Formula & Symmetry & Case & Theory & Remark & Result & lab value \\
\hline
Cu3Bi intermetallic & No. 194 & - & PBEsol & - & energy of formation 0.15 eV per atom & - \\
TiSe2 (titanium selenide) & No. 186 & at a pressure of 2 GPa & rev-vdW-DF2 & - & volume 20.8 Å³ per atom & TiSe2 (P-3m1) at ambient pressure: volume = 21.60 Å³/atom (diffraction) \\
Fe3PtNi2 intermetallic & No. 156 & - & HSE06 & - & net moment 1.84 μB per atom & - \\
CsTlIn2ICl3 & Pm & - & PBEsol & - & shear modulus (Hill average) 3.48 GPa; Young's modulus (Hill average) 9.35 GPa; Poisson's ratio (Hill average) 0.343; longitudinal speed of sound in a polycrystal 1.781 km/s; transverse speed of sound in a polycrystal 0.871 km/s & - \\
Ni4Au2CuAgPb8 & No. 12 & at a pressure of 3 GPa & HSE06 & - & density of states within about 0.4 eV of the Fermi level 0.414 states/eV per atom & - \\
Hf4RhCu intermetallic & No. 65 & - & PBEsol & - & volume 18.1 Å³ per atom & - \\
Mn6Te5S & No. 146 & ε_[11-20] = +1.6%, uniaxial & r²SCAN+rVV10 & - & computed band gap 0.90 eV & - \\
C18H14N2O2S2 & No. 14 & - & r²SCAN+D3(BJ) & - & volume 9.7 Å³ per atom & volume = 10.31 Å³/atom (296 K, diffraction) \\
V2O (vanadium oxide) & No. 164 & - & HSE06 & - & density of states within about 0.2 eV of the Fermi level 0.384 states/eV per atom; mean Fermi velocity 4.491 10⁵ m/s & - \\
Sr3Pd & P6322 & - & HSE06 & - & energy of formation -0.41 eV per atom & - \\
NaZrPO5 & No. 15 & +3.6% (001) biaxial strain & HSE06 & - & computed band gap 5.85 eV & - \\
LuZn2SbO6 & R3 & - & PBEsol & - & lowest optical phonon at the zone centre (negative if imaginary) 88.94 cm⁻¹; mean electronic relative permittivity 4.521; long-wavelength refractive index (mean over directions) 2.126; birefringence (extraordinary less ordinary index) -0.034 & - \\
Mn3FePt4 intermetallic & No. 10 & - & r2SCAN & - & net moment 2.09 μB per atom & - \\
NiMoF6 & R-3 & +1.2% uniaxial strain along [0001] & LDA+U & - & largest spin moment on one atom 1.696 μB & - \\
Ta2MoOs intermetallic & No. 225 & - & HSE06 & - & volume 16.1 Å³ per atom & - \\
Sn2Zn2SeTe3 & I4/mmm & - & r2SCAN & - & volume 26.7 Å³ per atom & - \\
TaTi2Si2C5 & P3m1 & - & MACE-MPA-0 (machine-learned potential) & without LO-TO splitting & top optical phonon 669 cm⁻¹ & - \\
Mg4CdZnS6 (magnesium cadmium zinc sulfide) & No. 10 & at a pressure of 8 GPa & HSE06 & - & longest distance from Mg to its first shell of neighbours 2.561 Å; change in volume -7.874 % & - \\
ZrTl2 intermetallic & No. 141 & - & r2SCAN & - & density 11.73 g/cm³; mean distance to the nearest neighbour 3.094 Å; lattice constant a 4.469 Å; lattice constant c 28.36 Å; mean distance from the Tl site to its 12 nearest neighbours 3.223 Å & - \\
Ta2Cr3Ru & R-3m & - & r2SCAN & - & density of states within about 0.2 eV of the Fermi level 1.335 states/eV per atom & - \\
LiMnBi intermetallic & No. 129 & - & PET-OMat-S (machine-learned potential) & - & energy of formation 0.06 eV per atom & - \\
Hf3Ta3Si4 (hafnium tantalum silicide) & No. 38 & ε_[100] = -2%, uniaxial & r2SCAN & - & lattice constant a 3.568 Å; lattice constant b 9.646 Å; lattice constant c 9.594 Å; density 11.97 g/cm³; mean distance to the nearest neighbour 2.550 Å; shortest distance from Ta to its first shell of neighbours 2.603 Å & - \\
ordered MoS1.5Te0.5 & - & 2D sheet & PBEsol & doubtful & ionization potential 6.05 eV & - \\
Ti2Ru2CoCuAl2 & No. 115 & - & r2SCAN & - & density of states within about 0.2 eV of the Fermi level 0.460 states/eV per atom; shear modulus (Hill average) 98.51 GPa; Young's modulus (Hill average) 253.8 GPa; elastic constant C11 342.5 GPa; elastic constant C12 108.7 GPa; elastic constant C13 150.5 GPa & - \\
SrNb2O6 (strontium niobium oxide) & No. 162 & -2.4% biaxial strain in (0001), no Poisson relaxation & HSE06 & doubtful & hole mass (harmonic mean over directions) 1.242 m_e & - \\
HfZr2Pd4Ge2Si2 & No. 71 & - & SOGGA & - & volume 16.0 Å³ per atom & - \\
Mn5Pt4Au intermetallic & No. 123 & - & PBEsol & not the ground state; doubtful & spin polarisation near the Fermi level -25.68 % & - \\
MnCo2Al3 intermetallic & No. 123 & - & PBEsol & - & lowest optical phonon at the zone centre (negative if imaginary) 168.1 cm⁻¹ & - \\
GaB3N4 & No. 44 & - & GFN1-xTB (tight binding) & doubtful: it relaxed to a cell whose proportions differ from the given one's by over 8% & volume 11.7 Å³ per atom & - \\
BaSrHf2O6 & P4/mmm & - & SevenNet-l3i5 (machine-learned potential) & - & volume 14.5 Å³ per atom & - \\
CH7N7O4 & Pc & -0.75% biaxial strain in the (001) plane & HSE06+D3 & - & computed band gap 3.78 eV & - \\
Fe4AlSi3 (iron aluminum silicide) & No. 123 & - & r2SCAN & - & reflectance at 589 nm 46.46 %; refractive index at 589 nm 4.071; extinction coefficient at 589 nm 2.168; refractive index at 193 nm 3.107; extinction coefficient at 193 nm 1.706 & - \\